First-principles data

Calculations on K2LiSb (Cmcm) with HSE06 yield a calculated energy gap of 1.37 eV.
With r2SCAN+rVV10, we obtain for NbSBr (F-43m) (remark: the magnetic order is undecided) a maximum atomic magnetic moment μ_max of 0.38 μB and a saturation magnetisation μ_0M_s of 0.00 T.
With HSE06, we obtain for BaMgSn (P4/nmm) a calculated energy gap of 0.00 eV.
Measurements on RbAg3Se2 (C2/m) find a volume of 24.75 Å³/atom (diffraction). Calculations on RbAg3Se2 (C2/m) with PBE yield a V/N of 25.9 Å^3/atom.
In experiments on NaNbO3 (R3c), the volume is 11.93 Å³/atom (84 K, diffraction). With r2SCAN+U, we obtain for N-phase NaNbO3 a V/N of 12.0 Å^3/atom.
Calculations on Mn2SiTe4 (Pccm) with r2SCAN+rVV10 yield a calculated minimum direct band gap of 1.23 eV.
Calculations on C11b FeAl2 with PBE yield a total magnetic moment per atom of 0.00 μB per atom.
Calculations on K2HgGeSe4 (I-42m) with r2SCAN yield an enthalpy of formation of -0.83 eV per atom.